{"formula": "LaCd2SbO6", "sg": "R3", "xc": "r2SCAN meta-GGA", "formation energy from the elements [eV atom⁻¹]": -2.03}
{"formula": "TaFeAs", "sg": "F-43m", "xc": "HSE06 hybrid DFT", "theoretical Eg [eV]": 1.69}
{"formula": "LaPaO4", "sg": "I41/amd", "xc": "r2SCAN, of the electrons alone, at long wavelengths", "n": 2.275, "birefringence": 0.033}
{"formula": "defect chalcopyrite CdGa2Se4", "sg": "I-4", "xc": "r2SCAN+rVV10", "magnetic moment per atom [μB per atom]": 0.00}
{"formula": "HoN", "sg": "Fm-3m", "measured": "density = 10.26 g/cm³ (cubic, theoretical density)", "xc": "r2SCAN meta-GGA", "density ρ [g/cm^3]": 10.38}
{"formula": "La2Au", "sg": "Cmc21", "xc": "isotropic Eliashberg theory in PBEsol", "Tc (isotropic Migdal–Eliashberg) [K]": 1.5}
{"formula": "NaCu2S2", "sg": "P-3m1", "xc": "DFT (PBEsol)", "logarithmically averaged phonon energy ħω_log [meV]": 13.8, "twice the first moment of the Eliashberg function α²F(ω) [meV²]": 112}
{"formula": "Bi2TeSe2", "sg": "R3m", "measured": "Bi2TeSe2 (alloy, R-3m): band gap = 0.25 eV (ARPES at 10-80 K)", "xc": "HSE06+D3", "theoretical Eg [eV]": 0.51}